tetragonal Cu₂ZnSnS₄ (I-4) by HSEsol -> cell volume per atom 19.5 Å3/atom [measured: volume = 20.02 Å³/atom (293 K, diffraction)]
double perovskite Sr₂YNbO₆ by HSE06 -> static dielectric constant ε_0 31.9 [measured: static permittivity = 32 (ceramic, microwave frequency)]
sinoite (Si₂ON₂) by r²SCAN+rVV10 -> elastic stiffness c33 335 GPa, elastic stiffness c44 144 GPa, elastic stiffness c66 78.3 GPa
La3LuSe6 (Pnnm) by HSE06 -> lattice parameter along the a axis 14.728 Å, b 17.733 Å, c 4.178 Å [measured: a = 14.62, b = 17.574, c = 4.154 Å (193 K, diffraction, on the paper's own axes)]
seligmannite PbCuAsS₃ by r²SCAN+rVV10, corrected for spin-orbit coupling -> formation enthalpy -0.36 eV per atom
triclinic FeGe(OH)₆ (P1) by r²SCAN+U -> effective isotropic shear modulus μ 51.7 GPa, aggregate Young's modulus 129 GPa, effective isotropic Poisson ratio 0.242
7M weberite Ca₂Ta₂O₇ by LDA -> lattice parameter along the a axis 12.567 Å, b 7.290 Å, c 41.922 Å, lattice angle β 95.59 degrees
cubic K₂Hg(CN)₄ (Fd-3m) by SCAN -> lattice parameter along the a axis 12.739 Å [measured: a = 12.79 Å (H1_1 (spinel type), diffraction)]
orthorhombic LuCoC₂ (Amm2) by r²SCAN0 -> lattice parameter along the a axis 3.453 Å, b 4.413 Å, c 6.026 Å [measured: a = 3.421, b = 4.488, c = 5.989 Å (295 K, powder X-ray diffraction, on the paper's own axes)]
β-brass (CuZn) by revTPSS -> elastic stiffness c33 155 GPa, elastic stiffness c44 107 GPa, elastic stiffness c66 107 GPa [measured: C44 = 82.4 GPa (298 K, adiabatic)]
Tl2TeBr6 (P4/mnc) by r²SCAN -> theoretical bandgap 2.32 eV [measured: optical gap = 2.06 eV (optical)]
stannite Cu₂CdSnSe₄ (I-42m) by r²SCANh -> formation enthalpy -0.50 eV per atom
double perovskite Ba2MgWO6 (Fm-3m) by BLYP -> cell volume per atom 14.1 Å3/atom [measured: volume = 13.35 Å³/atom (diffraction)]
orthorhombic Sr₄V₂O₄(Se₂O₅)(SeO₃)₄ (Fdd2) by r²SCAN -> formation enthalpy -1.92 eV per atom
antifluorite Na₂Se by HSE06+D3 -> cell volume per atom 24.1 Å3/atom [measured: volume = 26.31 Å³/atom (diffraction)]
green phase BaYb₂CuO₅ by RPBE -> cell volume per atom 14.3 Å3/atom [measured: volume = 13.28 Å³/atom (diffraction)]
rhombohedral CrBr₃ (R-3) by RPBE (remark: it relaxed far from the starting structure) -> spin magnetic moment μ_S on the chromium atom 2.87 μ_B [measured: ordered moment = 2.83 μB (rhombohedral BiI3 type, for Cr, polarized neutron diffraction)]
xenotime YPO4 (I41/amd) by PBEsol -> lattice parameter along the a axis 6.891 Å, c 6.002 Å [measured: a = 6.885, c = 5.982 Å]
hexagonal Sc₂Al (P6₃/mmc) by HSE06+D3 -> lattice parameter along the a axis 4.806 Å, c 6.047 Å [measured: a = 4.888, c = 6.166 Å (Ni2In type, powder, X-ray diffraction)]
AlTi4N3 (P63/mmc) by revTPSS -> lattice parameter along the a axis 2.977 Å, c 23.385 Å [measured: a = 2.99, c = 23.37 Å]
AlO(OH) (Pmn21) by r²SCAN -> K_0 175 GPa [measured: bulk modulus = 162.9 GPa (single crystal, Brillouin scattering)]
cubic Bi₄Ge₃O₁₂ (I-43d) by r²SCAN+rVV10, corrected for spin-orbit coupling -> formation enthalpy -1.55 eV per atom
monoclinic Cu₂O(SO₄) (C2/m) by r²SCAN -> cell volume per atom 11.9 Å3/atom [measured: volume = 11.94 Å³/atom (diffraction)]
trigonal Pt₂Al₃ (P-3m1) by OFR2 -> lattice parameter along the a axis 4.197 Å, c 5.187 Å [measured: a = 4.208, c = 5.172 Å (Ni2Al3 type)]
cyanospinel K₂Zn(CN)₄ by rev-vdW-DF2 -> formation enthalpy -0.16 eV per atom [measured: formation enthalpy = -100 kJ/mol (298 K)]
orthorhombic IrS₂ (Pnma) by PET-MAD (a learned potential that was trained on r²SCAN), at its own relaxed structure and not DFT's -> cell volume per atom 16.9 Å3/atom [measured: volume = 16.54 Å³/atom (diffraction)]
witherite (BaCO₃) (Pnma) by revPBE -> cell volume per atom 16.4 Å3/atom [measured: volume = 15.22 Å³/atom (diffraction)]
cubic SiI₄ (Pa-3) by r²SCAN0 -> lattice parameter along the a axis 12.299 Å [measured: a = 12.01 Å (cubic)]
tetragonal spinel LiZnNbO₄ by r²SCANh -> lattice parameter along the a axis 6.063 Å, c 8.343 Å [measured: a = 6.082 Å (tetragonally distorted spinel)]
cubic Laves phase ScIr₂ by PBE0 -> lattice parameter along the a axis 7.341 Å [measured: a = 7.348 Å (C15)]
cubic NiO by revPBE+D3 (remark: D3 may have made this false) -> TO phonon frequency at Γ 347 cm⁻¹ [measured: zone-centre TO phonon = 401 cm⁻¹ (298 K, infrared absorption)]
tetragonal Zr₂Co (I4/mcm) by revTPSS -> magnetic moment 0.00 μB/atom